According to PBE+D3(BJ), CdHg2Zn2S5 (space group #44) (+0.75% equibiaxial strain in (010)) has a m_h* (harmonic average over directions) of 0.225 m₀.
At the r²SCAN level, chalcopyrite AgAlSe2 (remark: without LO-TO splitting) shows a highest Γ-point phonon frequency of 360 cm-1.
At the PET-OMat-S (machine-learned potential) level, MnPt2Ni9 (space group #65) shows a compression modulus of 189 GPa.
According to GGA-PBE, Mg2Cd2SSeTe2 (space group Pmm2) has a m_e* of 0.14 m₀.
According to SCAN, B2 LiAu has a density of electronic states g(E) within roughly 0.2 eV on either side of the Fermi level of 0.220 states/eV per atom.
According to PET-OMat-S (machine-learned potential), ZrSnSe4 (space group Cmmm) has a heat of formation of -0.68 eV atom⁻¹.
At the GGA-PBE level, FeCo2C (space group #62) shows a net magnetic moment μ of 1.00 μB per atom.
According to GGA-PBE, Hf2ZrTiO8 (space group #25) (at a pressure of 15 GPa) (remark: doubtful: the differences between the cells may be largely numerical noise or rounding) has a m_e* of 1.27 m₀.
According to RPBE, ZnFe2S4 (space group #227) (remark: doubtful) has a density of electronic states g(E) within roughly 0.4 eV on either side of the Fermi level of 0.729 states/eV per atom and a spin polarization near the Fermi level of -88.27 %.
At the r²SCAN level, VGeSi (space group #99) (remark: doubtful: it includes the strain energy of another functional's geometry) shows a heat of formation of -0.21 eV atom⁻¹.
At the GFN1-xTB (tight binding) level, W3MoS8 (space group #187) (+2.4% equibiaxial strain in (0001)) shows a calculated E_g^dir of 0.814 eV. Measurements on Mo0.25W0.75S2 (alloy, P63/mmc) find a band gap of 2.27 eV (1 layer, 300 K, scanning tunnelling spectroscopy).
According to GGA-PBE, SrAl2TiO6 (space group #123) has a calculated E_gap of 0.36 eV.
At the SevenNet-0 (machine-learned potential) level, ScLuAl2S6 (space group #14) shows a modulus of rigidity (Hill average) of 29.60 GPa, an aggregate Young's modulus Y (VRH) of 77.82 GPa, a VRH Poisson's ratio of 0.314, a longitudinal sound speed in the polycrystalline material of 5.343 km s⁻¹, a transverse elastic wave velocity in the polycrystal of 2.781 km s⁻¹ and an elastic-constant Debye temperature T_D of 340.1 K.
According to GGA-PBE, BiAlPAs (space group #25) has a mean Fermi velocity ⟨v_F⟩ of 5.353 10⁵ m/s.
At the GGA-PBE level, C3Si2 (space group #160) (+1.5% equibiaxial strain in (0001)) shows a calculated E_g^dir of 1.597 eV.
At the HSE06 level, a two-dimensional structure of CdI2 (+0.75% in-plane biaxial strain) shows a valence band maximum below the vacuum level of 7.00 eV.